DFT results

At the LDA level, a film with its surfaces parallel to the (10-10) planes of VP (ca. 8 Å thick) shows a work function φ of 5.0 eV. In the lab, the (110) surface of Cu (Fm-3m) shows a work function of 4.48 eV (single crystal, (110) face, photoelectric yield). According to LDA, the (110) surface of Cu (Fm-3m, No. 225) (6.3 Å thin film) has a work function φ of 4.4 eV. At the RPBE level, the (110) surface of PtSn4-type IrSn4 (8.5 Å thin film) shows a work function φ of 4.0 eV. At the RPBE level, the (111) surface of L12 Ni3Si (4.0 Å thin film) shows a work function φ of 4.7 eV. At the r²SCAN level, the (100) surface of PtPdSi2 (Pmn2_1, No. 31) (3.6 Å thin film) shows a work function φ of 5.1 eV. At the RPBE level, the (11-20) surface of CoAg (P-6m2, No. 187) (6.8 Å thin film) shows a work function φ of 4.1 eV. At the GGA-PBE level, the (110) surface of PtNiSi2 (P4mm, No. 99) (9.2 Å thin film) shows a work function φ of 4.7 eV. According to GGA-PBEsol, the (100) surface of HfPtSi2 (Pmn21) (4.1 Å film) has a work function φ of 4.6 eV. At the LDA level, a two-dimensional (2D) nanosheet of ScSbSe2Te (R3m, No. 160) (3-layer stack) (remark: doubtful) shows a work function φ of 5.9 eV. At the GGA-PBEsol level, the (11-20) surface of TiNbCN (R3m, No. 160) (4.6 Å thin film) shows a work function φ of 3.9 eV. At the GGA-PBEsol level, the (111) surface of L12 TiCo3 (Pm-3m, No. 221) (6.1 Å thin film) shows a work function φ of 4.9 eV. At the GGA-PBEsol level, the (010) surface of Ti4CN3 (C2/m, No. 12) (6.0 Å thin film) shows a work function φ of 3.6 eV.